crystal	symmetry	system	theory	remark	volume [Å³ per atom]	observed
MoTaC2	P-3m1	-	LAK	-	11.4	-
In2SeS	Pmn21	-	PBEsol+D3(BJ)	doubtful: it relaxed to a cell whose proportions differ from the given one's by over 8%	22.9	-
Sr2ZrTiO6	P4/mmm	P4/mmm site ordering, fraction of unlike pairs = 33%	PET-OMat-S (machine-learned potential)	-	13.5	-
Tb2Fe2Cd	P4/mbm	-	GGA-PBE	-	20.9	-
Al6O	R-3m	-	GGA-PBEsol	-	21.5	-
TaTi3Si3Ge	Pmm2	-	PET-MAD-S 1.6 (machine-learned potential)	-	15.1	-
Sn2SSe3	P3m1	-	rev-vdW-DF2	-	25.5	-
hexagonal Li3Sb	P63/mmc	-	PBEsol+D3	-	18.6	volume 19.88 Å³/atom (diffraction)